Task: estimate the r²SCAN+rVV10 result for Ta<sub>2</sub>WReS<sub>2</sub> (tantalum tungsten rhenium sulfide) (space group P4mm, No. 99).
Answer: V/N 16.3 Å3/atom

Q: What does DFT-r2SCAN give for BiF<sub>3</sub> (bismuth fluoride) (space group P6<sub>3</sub>/m, No. 176)?
A: The ΔH<sub>f</sub> is -2.59 eV/atom.
Measurements on BiF3 (phase not stated) find a formation enthalpy of -900 kJ/mol (298 K).

Task: estimate the DFT-r2SCAN result for Er2O2Se (space group P-3m1) (remark: 4f levels left out).
Answer: calculated bandgap 2.53 eV

Task: estimate the DFT-r2SCAN result for CsAlTi<sub>2</sub>O<sub>6</sub> (cesium aluminum titanium oxide) (space group Immm, No. 71).
Answer: calculated bandgap 3.52 eV

Task: estimate the DFT-HSE06 result for GaAlCl4 (space group Pnna).
Answer: calculated smallest valence-to-conduction band separation at the same k-point 5.41 eV

Task: estimate the r²SCANh result for Ra<sub>2</sub>LaBiO<sub>6</sub> (radium lanthanum bismuth oxide) (space group C2/m, No. 12).
Answer: V/N 17.4 Å3/atom

Task: estimate the DFT-r2SCAN result for WNiOs (space group Ama2).
Answer: V/N 13.5 Å3/atom

Task: estimate the DFT-HSE06 result for NaMoSi<sub>2</sub>O<sub>6</sub> (space group C2/c, No. 15).
Answer: maximum atomic magnetic moment μ<sub>max</sub> 1.60 μB and μ_0M_s 0.00 T

Task: estimate the DFT-r2SCAN result for double perovskite BiNaCs2F6.
Answer: calculated density 5.29 g/cm^3, ΔE vs. competing phases -30 meV per atom and cohesive energy per atom 3.86 eV/atom

Task: estimate the DFT-r2SCAN result for Zr<sub>2</sub>NiRh<sub>5</sub>B<sub>2</sub> (zirconium nickel rhodium boride) (space group I4/mmm, No. 139).
Answer: B<sub>0</sub> 229 GPa

Q: What does DFT-r2SCAN give for Li<sub>3</sub>Y<sub>5</sub>W<sub>2</sub>B<sub>20</sub> (lithium yttrium tungsten boride) (space group Cmmm, No. 65)?
A: The magnetization M is 0.00 μB per atom.

Q: What does DFT-r2SCAN give for V2CN (space group P63/mmc)?
A: The ΔH<sub>f</sub> is -0.91 eV/atom.

Task: estimate the DFT-r2SCAN result for NaBeSb (sodium beryllium antimonide) (space group P6<sub>3</sub>/mmc, No. 194).
Answer: ε<sub>elec</sub> from r2SCAN 8.64

Task: estimate the DFT-r2SCAN result for NaLiBe<sub>2</sub>As<sub>2</sub> (sodium lithium beryllium arsenide) (space group P4/nmm, No. 129).
Answer: ΔH<sub>f</sub> -0.54 eV/atom

Q: What does optB86b-vdW give for BiCdSe<sub>2</sub>I (space group C2/m, No. 12)?
A: The V/N is 29.2 Å3/atom.
When BiCdSe2I (C2/m) is measured, the volume is 29.18 Å³/atom (293 K, diffraction).

Q: What does DFT-HSE06 give for Bi<sub>4</sub>Pt<sub>3</sub>Se<sub>3</sub> (bismuth platinum selenide) (space group P31m, No. 157)?
A: The calculated bandgap is 0.00 eV.